DFT results

* rhombohedral NaH3N3C3O3Cl (space group R3m, #160), -2.25% (0001) biaxial strain: HLE16 average electronic part of the relative permittivity 2.107, static refractive index n(0) averaged over directions 1.452, extraordinary minus ordinary refractive index -0.245
* tetragonal MgZn4SSe4 (space group I-4m2, #119), -1% uniaxial deformation along [001]: HSE06 calculated energy gap 2.7 eV
* AgTlTe (space group P-6m2): rMS-RPBEl (remark: doubtful: it includes the strain energy of another functional's geometry) heat of formation -0.2 eV atom⁻¹; vs lab value: AgTlTe (Pnma): formation enthalpy -64 kJ/mol (at 298 K, by electromotive force measurements)
* trigonal Ga4B2As3Sb3 (space group P3m1, #156): rSCAN heat of formation 0.1 eV atom⁻¹
* ZrTaW2Ge2 (space group P4mm): GGA-PBEsol heat of formation -0.3 eV atom⁻¹
* trigonal SrNiSeO6 (space group P312, #149): MACE-MPA-0 (machine-learned potential) single-crystal elastic constant C44 30.37 GPa, Voigt-Reuss-Hill Poisson ratio ν_VRH 0.316, polycrystalline longitudinal elastic wave velocity v_l 5.876 km/s, v_t (polycrystal) 3.048 km/s, elastic-constant Debye temperature T_D 434.8 K
* orthorhombic ZrNi5 (space group Cmmm, #65): LDA density of states N(E) averaged over approximately E_F ± 0.2 eV 0.929 states/eV per atom
* SiH3I (space group Pmn21): r2SCAN+D3(BJ) mean atomic volume 20 Å3/atom; vs lab value: SiH3I (P21/c): volume 19.59 Å³/atom (diffraction)
* Cd4SnSe2Te3 (space group R3m): r²SCAN density of states N(E) averaged over approximately E_F ± 0.2 eV 0.133 states/eV per atom
* C49 hafnium disilicide (space group Cmcm, #63): MACE-MPA-0 (machine-learned potential) lowest zone-center optical phonon frequency (negative if imaginary) 98.21 cm-1
* Ba2CaH6 (space group P-3m1): HSE06 calculated energy gap 3.1 eV
* monoclinic PtAg2Cu3 (space group P2/m, #10): HISS calculated energy gap 0.0 eV